When ZrLi [P4/nmm] is calculated with DFT-LDA, the D(E) averaged from about 0.2 eV below to about 0.2 eV above E_F is 0.889 states/eV per atom and the average electron speed at the Fermi level is 2.550 10⁵ m/s.
We ran r²SCAN on a (10-10)-oriented C14 Os2Zr surface (13.4 Å thin film) and found that its specific surface energy is 2.9 J m⁻².
When GaBAl10N12 [#1] is calculated with r²SCAN, the m_e* is 0.33 mₑ.
When neutral hydrogen in an interstitial position (H_{i}) in alpha-Fe (supercell of 32 atoms) is calculated with GGA-PBEsol, the D(E) averaged from about 0.4 eV below to about 0.4 eV above E_F is 0.892 states/eV per atom, the DOS spin polarization near E_F is 32.87 %, the total magnetic moment per cell is 67.86 μ_B and the highest spin moment of any atom is 2.166 μ_B.
When a neutral indium antisite on the lutetium site (In_{Lu}) in a sheet of InLuAsCl (supercell of 36 atoms) is calculated with WC (remark: doubtful), the conduction band minimum below the vacuum level is 4.8 eV.
We ran PBE+D3(BJ) on Pt4S3Se4Te [Pm] and found that its average layer-to-layer distance is 9.606 Å.
When a neutral hydrogen monovacancy (V_{H}) in HCdOCl [#186] (supercell of 32 atoms) is calculated with HSE (remark: doubtful), the computed largest spacing between adjacent energy levels near the Fermi level is 2.464 eV.
When AlGa2P3 [#156] is calculated with HSE, the computed largest spacing between adjacent energy levels near the Fermi level is 2.274 eV and the computed energy separation between the highest filled and lowest empty states is 2.274 eV.
We ran GGA-PBE on phosphorus incorporated on the sulfur sublattice (P_{S}) (site 4 of 5) in ZnS [#8] (1 in every 15 substituted) and found that its lattice parameter a is 6.657 Å, its b-axis length is 3.843 Å, its c is 15.94 Å, its average bond length at the dopant site (4 nearest neighbors) is 2.326 Å and its relative change in mean atomic volume is 0.130 %.
When the (010) surface of SnGeN2 [Ima2] (11.5 Å film) is calculated with GGA-PBEsol, the conduction band minimum below the vacuum level is 3.9 eV.
When a neutral iridium self-interstitial (Ir_{i}) in IrScAs [#157] (27-atom supercell, referenced to the pure elements) is calculated with r²SCAN (remark: doubtful: it includes the strain energy of another functional's geometry), the formation energy is 3.7 eV.
When titanium incorporated on the chromium sublattice (Ti_{Cr}) in CrF3 [#167] (1 in every 8 substituted) is calculated with r²SCAN, the total magnetic moment per cell is 22 μ_B and the highest spin moment of any atom is 2.978 μ_B.
We ran GGA-PBE on a (11-20)-oriented ZnK4P2 surface [#166] (5.7 Å thin film) and found that its ionization potential (IP) is 2.1 eV.
When a sheet of PbBr2 [P3m1] (2 layers) is calculated with DFT-LDA, the ionization potential (IP) is 7.2 eV.
We ran WC on a (111)-oriented L12 MnPt3 surface [#221] (11.3 Å thin film) and found that its computed bandgap is 0.0 eV.
We ran GGA-PBEsol on P substituting for As in Nb6AlAs [Pm-3] (1 in 4) and found that its lattice parameter a is 5.101 Å, its average bond length at the dopant site (12 nearest neighbors) is 2.813 Å and its relative change in mean atomic volume is -0.576 %.
We ran PBEsol+D3 on cadmium incorporated on the aluminum sublattice (Cd_{Al}) in ordered In0.5Al0.5P [#115] (1 in every 8 substituted) and found that its computed largest spacing between adjacent energy levels near the Fermi level is 1.354 eV and its computed energy separation between the highest filled and lowest empty states is 0.000 eV. Experimentally, In0.5Al0.5P (alloy, F-43m) has a smallest direct gap of 2.69 eV (film, 5 K).
When TaTiGe2Si2 [#5] is calculated with GGA-PBEsol, the minimum distance between any two atoms is 2.549 Å.
When CdPt5As [#123] is calculated with GGA-PBE (remark: doubtful), the D(E) averaged from about 0.4 eV below to about 0.4 eV above E_F is 0.433 states/eV per atom.
When GaScInN3 [#8] is calculated with DFT-LDA, the computed bandgap is 1.7 eV.
When Ni2PtIrSi4 [#6] is calculated with GGA-PBEsol, the D(E) averaged from about 0.4 eV below to about 0.4 eV above E_F is 0.295 states/eV per atom.
We ran GGA-PBE on a (001)-oriented clinoenstatite-type MgGeO3 surface (7.7 Å thin film) and found that its ionization potential (IP) is 6.4 eV.
We ran GGA-PBEsol on a neutral silicon self-interstitial (Si_{i}) in NiCoSi4 [#123] (24-atom supercell at -1% (001) epitaxial strain) and found that its D(E) averaged from about 0.4 eV below to about 0.4 eV above E_F is 0.220 states/eV per atom.
When Cd3HgS4 [Cm] is calculated with GGA-PBEsol, the heat of formation is -0.5 eV atom⁻¹.
We ran HSE06@PBE on Ga4AlAsPSb3 [P1] and found that its computed bandgap is 0.9 eV.
When Li8H6O6BrCl [#6] is calculated with SevenNet-0 (machine-learned potential), the heat of formation is -1.6 eV atom⁻¹.
We ran DFT-LDA on a sheet of 3R-MoSe2 [#160] (4 monolayers) and found that its m_e* is 0.64 mₑ.
When a neutral B interstitial in C49 TiSi2 [Cmcm] (30-atom cell) is calculated with LAK, the D(E) averaged from about 0.4 eV below to about 0.4 eV above E_F is 0.281 states/eV per atom.
When a (110) film of NiAl (about 12 Å thick) is calculated with r²SCAN, the work function Φ is 4.9 eV.
When 1H-AlCaSi is calculated with MACE-MPA-0 (machine-learned potential), the atomic volume is 22 Å³/atom.
We ran PBEsol+D3 on MgZnO2 [P4/mmm] and found that its energy relative to the composition-weighted average of MgO and ZnO in their Fm-3m forms is -6.799 meV/atom.
We ran LAK on rock-salt SrSe [#225] (remark: doubtful: it includes the strain energy of another functional's geometry) and found that its heat of formation is -2.3 eV atom⁻¹. As measured, it has a formation enthalpy of -95 kcal/mol (NaCl type, 298 K).